DFT results

Formula & Symmetry & observed & Functional & Compression modulus [GPa] \\
\hline
Ti$_{21}$Mo$_{7}$N$_{30}$ & P$\bar{3}$1m & - & DFT-r2SCAN & 271 \\
MgSiO3 & Pbca & bulk modulus = 107.8 GPa (enstatite) & DFT-r2SCAN & 109 \\
LiAc$_{2}$NbO$_{6}$ & P2$_{1}$/c & - & DFT-r2SCAN & 92 \\
Ta$_{4}$Si$_{2}$Te$_{5}$S$_{3}$ & P1 & - & r2SCAN+rVV10 & 45 \\
FrScTe$_{2}$ & C2/c & - & DFT-r2SCAN & 16 \\
ScPt5Si & P4/mmm & - & DFT-PBEsol & 229 \\
NiZn$_{5}$As$_{4}$ & P$\bar{4}$2m & - & DFT-r2SCAN & 69 \\
Mg$_{9}$Zn$_{3}$As$_{4}$Te$_{6}$ & P3m1 & - & r2SCAN+rVV10 & 58 \\
cubic NaTaO$_{3}$ & - & - & DFT-r2SCAN & 213 \\
NaBiCd4O4(BO3)2 & Pnma & - & DFT-r2SCAN & 117 \\
Na$_{17}$Li$_{3}$H$_{2}$(CH$_{3}$)$_{2}$(CN$_{2}$)$_{8}$ & P1 & - & r2SCAN+rVV10 & 40 \\
KNa$_{2}$Sb & Fm$\bar{3}$m & - & r2SCAN+rVV10 & 22 \\
Ba$_{3}$BeO$_{4}$ & R$\bar{3}$c & - & DFT-r2SCAN & 75 \\
BeCo$_{2}$O$_{4}$ & Pnma & - & r2SCAN+U & 252 \\
Sn$_{2}$(OH)Cl$_{2}$F$_{3}$ & P1 & - & r2SCAN+rVV10 & 29 \\
Lu$_{2}$Ni$_{2}$O$_{7}$ & Imma & - & r2SCAN+U & 216 \\
La$_{9}$Si$_{6}$O$_{26}$ & P3 & - & DFT-r2SCAN & 93 \\
half-Heusler ZrCoSb & - & bulk modulus = 135 GPa & r2SCAN+rVV10 & 150 \\
Sc$_{2}$SnO$_{2}$ & I4/mmm & - & r2SCAN+rVV10 & 83 \\
Y10O9(O2)6 & P1 & - & r2SCAN+rVV10 & 157 \\
PaSiSe & Immm & - & DFT-r2SCAN & 71 \\
HfW2O8 & P213 & bulk modulus = 69 GPa (α, 298 K) & DFT-PBEsol & 100 \\
Y$_{2}$Zr$_{2}$O$_{7}$ & Fd$\bar{3}$m & - & DFT-PBEsol & 175 \\
Rb$_{2}$Cd$_{2}$AsI$_{3}$ & P$\bar{4}$m2 & - & r2SCAN+rVV10 & 22 \\
K3PtO4 & I4/mmm & - & DFT-r2SCAN & 41 \\
Ca2YTh3Sb6 & P-31m & - & DFT-r2SCAN & 58 \\
Ir8B8I & C2/m & - & DFT-r2SCAN & 52 \\
TlSr$_{2}$NbO$_{6}$ & P2$_{1}$/c & - & DFT-r2SCAN & 143 \\
ScZr3Fe2Al6 & R3m & - & DFT-r2SCAN & 116 \\
Ti$_{5}$BSb$_{3}$ & P6$_{3}$/mcm & - & DFT-r2SCAN & 126 \\
Ti12Ga5C6Te & P-6m2 & - & DFT-PBEsol & 150 \\
LiBiMg$_{7}$Sn$_{3}$O$_{16}$ & P1 & - & DFT-r2SCAN & 129 \\